BaGa12O19 (barium hexagallate) in P6_3mc
functional: r2SCAN
magnetic moment per atom: 0.0 μ_B/atom

Ca6Co3RhO12 in R-3, (01-1) surface
functional: r2SCAN+U
remark: with the H2O split
ΔE_ads(H2O) at a metal/metalloid cation site: -1.37 eV
E_ads(CO) − E_ads(H2O) on a metal or metalloid ion: 1.00 eV

Ho5CoSb2 in Pnma
functional: r2SCAN+rVV10
enthalpy of formation: -0.8 eV/atom

Hg3Cd8RuTe12 in P1
functional: r2SCAN+rVV10
mean atomic volume: 34 Å³/atom

SnTe3 in P2_1/m
functional: r2SCAN
enthalpy of formation: -0.1 eV/atom

Ba2PdGe3 in Fmmm, (111) facet
functional: PBEsol
specific surface energy: 0.7 J m⁻²

MnB4 in Pnnm
functional: r2SCAN
bulk elastic modulus: 280 GPa
lab value: MnB4 (monoclinic, Peierls-distorted, P21/c): bulk modulus 254 GPa (synchrotron powder X-ray diffraction in diamond anvil cell)

ScCu3 in I4/mmm
functional: r2SCAN
D_calc: 7.03 g/cc
E_compound − E_competing phases: 71 meV atom⁻¹
total density of states (TDOS) at EF: 0.38 per eV per atom

Ti4SiN3 in P6_3/mmc
functional: r2SCAN, Reuss's bound at 300 K
bulk modulus (Reuss bound) at 300 K calculated with r²SCAN: 221.7 GPa

AlSb (aluminum antimonide) in F-43m
functional: r2SCAN+rVV10
shallow-donor binding energy in the hydrogenic effective-mass approximation: 38.9 meV
hydrogenic donor radius: 15.7 Å
static relative permittivity εr screening a point charge: 11.4

LiUNbO6 in P2_1/c
functional: r2SCAN
magnetic moment per atom: 0.0 μ_B/atom

MnAl31Bi16P16 in C2
functional: HSE06
theoretical bandgap: 0.3 eV

Y4N3 in R-3m
functional: r2SCAN+D4
D_calc: 5.48 g/cc
E_compound − E_competing phases: 23 meV atom⁻¹
total density of states (TDOS) at EF: 0.22 per eV per atom

Cu2CdGeTe2Se2 in Fmm2
functional: r2SCAN
bulk elastic modulus: 56 GPa

ScZrFe4 in F-43m, (311) facet
functional: the study of adsorption in BEEF-vdW (on RPBE's structures)
σ_BEEF-vdW(ΔE_ads(H)): 0.06 eV
σ_BEEF-vdW(ΔE_ads(S)): 0.22 eV
σ_BEEF-vdW(ΔE_ads(H) − ΔE_ads(S)): 0.24 eV

Sm2CoGa3 in Pmm2
functional: r2SCAN+rVV10
remark: 4f moments left out
magnetic moment per atom: 0.0 μ_B/atom

NiAsO3 in P1, (-111) facet
functional: r2SCAN+U
remark: may be polar
specific surface energy: 0.8 J m⁻²

beta-gallium selenide
functional: HSE06+D3
magnetic moment per atom: 0.0 μ_B/atom

spinel MgRh2O4 in Fd-3m
functional: r2SCAN+rVV10
bulk elastic modulus: 193 GPa

CaGa2B2O7 in Cmcm
functional: an estimate of Ce³⁺'s light (r2SCAN+U ΔSCF and a learned potential's force constants)
estimated Stokes shift for trivalent cerium: 0.11 eV
estimated bandwidth of each component of the Ce³⁺ emission doublet at 300 K: 139 meV

Ti4GeSi3 in P21/m, dilute Au solute
functional: PBEsol
E_sol(Au_Si): 1.03 eV
E_sol(Au_Si) at the solubility limit: 1.13 eV
volume change per Au atom substituting for Si: 8.0 Å^3

Ti5Si2C3 in R-3m, (01-12) facet
functional: r2SCAN
specific surface energy: 2.0 J m⁻²

Mn4Co5Ga in C2/m, (510) facet
functional: r2SCAN
remark: on (510), next to Co and Mn
r2SCAN activation energy for N2 dissociation from the gas phase: 0.05 eV
r2SCAN N2* dissociation barrier: 1.04 eV
ETS(N2 dissociation, r²SCAN): 0.047 eV
adsorption energy ΔE_ads of N2 dissociated into neighboring fragments, calculated with r2SCAN: -2.20 eV

Ba5Nb4O15 in P-3m1, gap: HSE06, wavelength: 589, thickness: 500
functional: r2SCAN with independent particles and HSE06's gap, at 589 nm
real part of the refractive index at 589 nm (provided the direct gap exceeds the photon energy): 2.19
double refraction at 589 nm (if that is longer than the direct-gap wavelength): 0.107

AgGa24B7N32 in P1
functional: r2SCAN
D_calc: 5.76 g/cc
E_compound − E_competing phases: 266 meV atom⁻¹
cohesive energy: 4.71 eV/atom

Hf2InN in P6_3/mmc, Si as a dilute alloying solute
functional: r2SCAN
E_sol(Si_N): 0.36 eV
E_sol(Si_N) at the solubility limit: 2.09 eV
volume change per Si atom substituting for N: 17.1 Å^3

Y2(CN2)3 (yttrium carbodiimide) in R-3c
functional: HSE06
theoretical minimum direct band gap: 5.34 eV
D_calc: 2.77 g/cc
E_compound − E_competing phases: -177 meV atom⁻¹

La2Pd6P3 in P-62m
functional: r2SCAN
bulk elastic modulus: 129 GPa

Gd3AlO6 in Cmc21
functional: PBEsol, at the excited state's structure
depth of the Ce³⁺ 5d level below the conduction band minimum: 0.59 eV

SrPb3S4 in R-3m, (01-18) facet
functional: r2SCAN+rVV10
CBM depth below vacuum (semi-local functional): 3.10 eV
ionization energy (IE) calculated with a semilocal XC functional: 4.28 eV

V3Te2 in I4/mmm
functional: r2SCAN+rVV10
enthalpy of formation: -0.3 eV/atom

Sr3Fe2TeO9 in C2/m
functional: HSE06
theoretical bandgap: 4.0 eV